Calculations on the (0001) surface of Ba2SrV2O8 (R3m) with r2SCAN meta-GGA yield a ΔE_H* (anion site) of 1.03 eV. Calculations on tetragonal VTa$_9$O$_{25}$ (I$\bar{4}$) with r2SCAN meta-GGA yield a formation energy of -3.1 eV per atom. With r2SCAN meta-GGA, we obtain for BaRuGa3 (Pm-3m) an average volume per atom of 23 Å³/atom. With HSE06 hybrid DFT, we obtain for monoclinic LiSi$_2$P$_3$ (Cc) an average volume per atom of 19 Å³/atom. Calculations on interstitial sulfur (S$_{i}$) in orthorhombic V$_4$C$_3$ (Cmmm) with r2SCAN meta-GGA yield a single-atom sulfur binding energy in the host of -0.78 eV, a relaxation volume of one S interstitial of 14.3 Å3 and a change in the cell's net magnetic moment due to a single sulfur interstitial of 0.00 μB. With r2SCAN+U, we obtain for triclinic V$_4$BaO$_{10}$ (P$\bar{1}$) a formation energy of -2.6 eV per atom. Calculations on the (221) surface of Ta3In (Pm-3n) with r2SCAN meta-GGA yield a specific surface energy of 2.1 J/m2. With HSE06 hybrid DFT, we obtain for BiTeSe (C2/m) a theoretical min. direct gap of 0.93 eV. With HSE06 hybrid DFT, we obtain for trigonal SnTi$_2$O$_6$ (P$\bar{3}$1m) an electron Fermi-surface complexity factor calculated with the HSE06 hybrid functional of 2, a HSE06 electron effective mass along the lightest direction of 0.76 m₀, a m$_e$* (HSE06, heaviest direction) of 1.05 m₀, a minimum vertical separation between the two lowest conduction bands near the CBM (HSE06) of 1.11 eV, an assured electron complexity factor (HSE06) of 2 and an assured m*$_{DOS}$,e (HSE06) of 1.30 m₀. With the study of a defect (r2SCAN+rVV10, against HSE06's band edges), we obtain for a cobalt dopant on an aluminum site (CoAl) in tetragonal ordered CuIn$_{0.5}$Al$_{0.5}$Te$_2$ (I$\bar{4}$) a defect formation energy at mid-gap under the most favorable growth conditions of 0.21 eV. Calculations on rhombohedral Au$_3$AgS$_2$ (01$\bar{1}$5) (R$\bar{3}$m) with r2SCAN meta-GGA yield a specific surface energy of 0.4 J/m2. Calculations on monoclinic Sr$_6$P$_3$N (P2$_1$/c) with an optimally tuned hybrid (PBE-based, with a spin-orbit correction) yield a theoretical smallest vertical gap minus fundamental gap at the optimally tuned hybrid level of 0.01 eV. With r2SCAN meta-GGA, we obtain for tetragonal Pb$_3$Sr$_5$ (I4/mcm) an average volume per atom of 39 Å³/atom. Calculations on trigonal Ti$_5$PtBa$_6$O$_{18}$ (01$\bar{1}$1) (P3m1) with r2SCAN meta-GGA (remark: may be polar) yield a specific surface energy of 1.2 J/m2. Calculations on monoclinic Sn$_3$PtLa$_3$ (C2/m) with r2SCAN meta-GGA yield an average volume per atom of 29 Å³/atom. Calculations on orthorhombic CoY$_2$La (Pnma) with a learned potential, on slabs that it relaxed and DFT didn't yield a weighted surface energy ⟨γ⟩ from the Wulff construction (slabs optimised with an ML potential, not with DFT) of 1.14 J/m2, a percentage area of the dominant form in the equilibrium habit, from slabs optimised with a machine-learned interatomic potential and not DFT of 16 %, an equilibrium morphology flatness from MLFF-optimised slabs without DFT re-optimisation of 1.032, an elongation of the equilibrium crystal shape from slabs relaxed with a machine-learned potential rather than DFT of 1.01 and an ECS sphericity from MLFF-relaxed slabs without DFT relaxation of 0.98. Calculations on triclinic SnCd$_8$Mg$_3$Te$_{12}$ (P1) with HSEsol yield a theoretical E$_g$ of 1.0 eV. Calculations on Ti3SnO8 (P2) with the study of doping limits (r2SCAN, against HSE06's band edges) yield an E$_C$ − E$_F$ at the n-type doping limit of 0.06 eV and a p-type pinning level E$_{pin}$ − E$_{VBM}$ of 1.78 eV. Calculations on monoclinic Zr$_5$S$_2$ (510) (C2/c) with r2SCAN+rVV10 yield a specific surface energy of 1.6 J/m2. Calculations on tetragonal Be$_2$CuRu (211) (P4/mmm) with r2SCAN meta-GGA yield an electron work function of 4.7 eV. With r2SCAN+rVV10, we obtain for Zn3In2Te6 (R3) a calculated density of 5.71 g/cc, an energy above the lowest-energy combination of other phases of 19 meV/atom and a crystal binding energy relative to isolated atoms of 2.78 eV per atom. Calculations on interstitial copper (Cu$_{i}$) in cubic ordered In$_{1.5}$Ga$_{0.5}$O$_3$ (Ia$\bar{3}$) with the study of a defect in DD-RSH-CAM (with r2SCAN's lattice and size correction) yield a deepest defect level from the nearest band edge (DD-RSH-CAM) of 0.58 eV. Calculations on orthorhombic Al$_5$Cu$_2$Y (Immm) with r2SCAN meta-GGA yield a K$_0$ of 102 GPa. With r2SCAN+DMFT at 600 K with a fixed double counting, we obtain for FeIr2 (Immm) (double counting: fixed, kelvin: 600) a magnetic-ion contribution to the states at the poorer edge of the DMFT gap (0 if there is no gap or a wide band sets it) of 0.00 %. With r2SCAN meta-GGA, we obtain for orthorhombic YLi$_5$S$_4$ (015) (Immm) a specific surface energy of 0.5 J/m2. With r2SCAN meta-GGA, we obtain for monoclinic Ga$_3$GeCN$_3$ (001) (Pm) (remark: may be polar) a specific surface energy of 1.9 J/m2. Measurements on CaSnB2O6 (R-3) find a volume of 10.96 Å³/atom (diffraction). With r2SCAN meta-GGA, we obtain for nordenskiöldine (CaSnB$_2$O$_6$) an average volume per atom of 11 Å³/atom. Calculations on D022 Al$_3$Nb (I4/mmm) with r2SCAN+rVV10 yield an average volume per atom of 16 Å³/atom. With the study of a defect (r2SCAN, against HSE06's band edges), we obtain for interstitial manganese (Mn$_{i}$) in trigonal AlSiCN (P3m1) a defect formation energy at mid-gap under the most favorable growth conditions of 5.84 eV and a ΔE$_f$ of the interstitial (E$_F$ at mid-gap, μ of the pure element) of 5.60 eV. With r2SCAN meta-GGA, we obtain for the (20-21) surface of SrZn2As2 (P-3m1) a specific surface energy of 0.6 J/m2. Calculations on monoclinic SnBa$_2$Te$_3$ (C2/c) with HSEsol yield an average volume per atom of 39 Å³/atom. Calculations on tetragonal Ac$_4$TlTe$_3$ (I4/mmm) with r2SCAN+rVV10 yield a K$_0$ of 52 GPa.